Co₂Ba₃O₅ (Immm, orthorhombic) / PBE+U / lattice parameter a 3.819 Å / b 4.239 Å / c lattice constant 20.84 Å
tetragonal PTO (P4mm, tetragonal), (001) plane strained biaxially by -0.8% / DFT (PBEsol) / εs 54 [lab value: unstrained PbTiO3 (perovskite, P4mm): static permittivity 200 (approximate value)]
Rb3K3Ag2O2 (Pmmm) / WC (remark: doubtful: it includes the strain energy of another functional's geometry) / total-energy difference E − E(ordered P4̄m2) -2.077 meV per atom
Ru₂ReYSi₂ (Cmmm, orthorhombic) / DFT-LDA / average DOS within approximately ±0.2 eV of the Fermi level 0.830 states/eV per atom
wurtzite gallium(III) phosphide, (0001) plane strained biaxially by +2% / PET-OMat-S (machine-learned potential) / atomic volume 22 A^3/atom [lab value: unstrained GaP (F-43m): volume 20.24 Å³/atom (diffraction)]
Zn2SeTe (R3m) / PBE+U / computed energy gap 0.5 eV [lab value: ZnSe0.5Te0.5 (alloy, F-43m): band gap 2.12 eV]
Al₂GaAs₃ (Imm2, orthorhombic), -3.6% strain along [100], no Poisson relaxation / DFT (PBEsol) / ⟨dNN⟩ 2.423 Å / shortest Ga nearest-neighbour distance 2.427 Å / d_max from Ga to its first coordination shell 2.447 Å
AuAgBa₂Sb₂ (P6̄m2, hexagonal) / DFT (PBE) (remark: doubtful: it includes the strain energy of another functional's geometry) / formation energy from the elements -0.8 eV/atom